Calculated properties

## Ta₅V₄Mo [Cm]
HSE06 hybrid DFT results
volume: 16 Å3/atom

## LiCu3ZrSe4 [P-43m]
r2SCAN meta-GGA results
volume: 22 Å3/atom

## Sc₂Pd₂Sn [P4/mbm]
GGA-PBEsol results
volume: 18 Å3/atom

## Cd₄O₂TeSe [I4̄]
r2SCAN meta-GGA results
volume: 23 Å3/atom

## V₃Cu₂ [I4/mmm]
GGA-PBEsol results
volume: 12 Å3/atom

## Zr₄VMo₅Ir₂ [Amm2]
r2SCAN meta-GGA results
volume: 18 Å3/atom

## K₃Ag₃Sb₂ [R3̄m]
SevenNet-0+D3(BJ) (machine-learned potential) results
volume: 29 Å3/atom

## V₃S₄ [P6₃/m]
r2SCAN meta-GGA results
volume: 17 Å3/atom
measured: volume = 16.99 Å³/atom (295 K, diffraction)